DFT results

compound & space group & functional & HSE06 bulk modulus [GPa] & modulus of rigidity from HSE06 [GPa] & HSE06 Young's modulus [GPa] & expt. \\
\hline
HoRhO3 & Pnma & HSE06 hybrid DFT & 216 & 84 & 223 & - \\
Y$_2$O$_2$(O$_2$) & C2/m, no. 12 & HSE06 hybrid DFT & 155 & 62 & 165 & - \\
Ag$_4$SiO$_4$ & P4$_2$/n, no. 86 & HSE06 hybrid DFT & 63 & 11 & 32 & - \\
spinel MgSc$_2$Se$_4$ & Fd-3m, no. 227 & HSE06 hybrid DFT & 62 & 23 & 62 & - \\
Gd$_3$CuO$_6$ & P-1, no. 2 & HSE06 hybrid DFT & 140 & 62 & 162 & - \\
Y$_3$AlS$_6$ & Cmc2$_1$, no. 36 & HSE06 hybrid DFT & 69 & 32 & 84 & - \\
Ba2YAg5S6 & C2/m & HSE06 hybrid DFT & 55 & 24 & 62 & - \\
Li2CdGeO4 & Pmn21 & HSE06 hybrid DFT & 82 & 39 & 101 & - \\
tistarite (Ti$_2$O$_3$) & - & HSE06 hybrid DFT & 210 & 110 & 280 & bulk modulus 206 GPa (powder, synchrotron X-ray diffraction in a diamond anvil cell), shear modulus 93.92 GPa (α-Al2O3 type, 300 K, Hill average of single-crystal constants, ultrasonic pulse) \\
rocksaline MgMoN$_2$ & - & HSE06 hybrid DFT & 276 & 210 & 503 & - \\
zinc-blende CdTe & F-43m & HSE06 hybrid DFT & 39 & 15 & 40 & bulk modulus 42 GPa (cubic ZnS type, mean cation polyhedral modulus, equals crystal's by symmetry), shear modulus 13.9 GPa (polycrystal), Young's modulus 36.52 GPa (cubic) \\
PbTi$_2$SnO$_6$ & Amm2, no. 38 & HSE06 hybrid DFT & 69 & 44 & 109 & - \\